At the MACE-MPA-0 (machine-learned potential) level, Ga4Al4N2As5P in Cm shows a mean atomic volume of 19.5 Å³/atom.

Experimentally, CdIn2O4 (Fd-3m) has a volume of 13.75 Å³/atom (diffraction). At the WC level, cubic spinel cadmium indate shows a mean atomic volume of 13.9 Å³/atom.

According to DFT (PBEsol), ScGe2TaO8 in I-4 has a mean atomic volume of 10.0 Å³/atom.

According to PET-OMat-S (machine-learned potential), YErNi2Sb2 in P-4m2 has a mean atomic volume of 21.2 Å³/atom.

According to rev-vdW-DF2, Sn4Ge4SSe5Te2 in Pm has a mean atomic volume of 26.3 Å³/atom.

According to GFN1-xTB (tight binding), zinc-blende SiGe in F-43m has a mean atomic volume of 23.1 Å³/atom.

According to DFT (PBEsol), ThRu2Ge2 in I4/mmm has a mean atomic volume of 17.8 Å³/atom.

At the DFT (PBEsol) level, Mg2CdZnS4 in R-3m shows a mean atomic volume of 17.6 Å³/atom.

At the DFT (r2SCAN) level, MgZn4O5 in I4/mmm shows a mean atomic volume of 9.6 Å³/atom.

At the PET-OMat-S (machine-learned potential) level, WMo3 in Cmme shows a mean atomic volume of 15.9 Å³/atom.

According to PET-MAD-S 1.6 (machine-learned potential), In4ScAlAs4N2 in P3m1 has a mean atomic volume of 22.6 Å³/atom.

According to SevenNet-l3i5 (machine-learned potential), MoSi2C3 in Imm2 has a mean atomic volume of 11.2 Å³/atom.

As measured, Cu3Se2 (P-421m) has a volume of 17.56 Å³/atom (diffraction). According to MACE-MPA-0 (machine-learned potential), Cu3Se2 in P-421m has a mean atomic volume of 18.1 Å³/atom.

According to DFT (PBEsol), Sc2InN3 in Immm has a mean atomic volume of 11.6 Å³/atom.

As measured, Y2Si2O7 (C2/m) has a volume of 12.91 Å³/atom (100 K, diffraction). According to DFT (PBE), beta-yttrium disilicate has a mean atomic volume of 13.3 Å³/atom.

In experiments on GaSe (P63/mmc), the volume is 24.13 Å³/atom (diffraction). According to MACE-MPA-0+D3(BJ) (machine-learned potential), 3R-gallium selenide has a mean atomic volume of 24.6 Å³/atom.

According to PET-MAD-S 1.6 (machine-learned potential), Ga2Al2C3 in R-3m has a mean atomic volume of 12.0 Å³/atom.

When BiNbO4 (P-1) is measured, the volume is 13.55 Å³/atom (diffraction). At the LDA+U level, BiNbO4 (bismuth niobate) in I41/amd shows a mean atomic volume of 15.5 Å³/atom.

According to PET-OMat-S (machine-learned potential), Co3Ge2 in P-6m2 has a mean atomic volume of 13.0 Å³/atom.

According to r²SCAN+rVV10, O1-nickel dioxide has a mean atomic volume of 9.6 Å³/atom.

According to r²SCAN+D4, MgCd2Zn3O6 in P31m has a mean atomic volume of 13.1 Å³/atom.

In the lab, YNi (Pnma) shows a volume of 20.34 Å³/atom (diffraction). According to CHGNet 0.3.0 (machine-learned potential), FeB-type YNi in Pnma has a mean atomic volume of 20.2 Å³/atom.

At the optB88-vdW level, CdTaVO6 in Cm shows a mean atomic volume of 12.7 Å³/atom.

According to PET-MAD-S 1.6 (machine-learned potential), AgAl6 in R-3 has a mean atomic volume of 16.0 Å³/atom.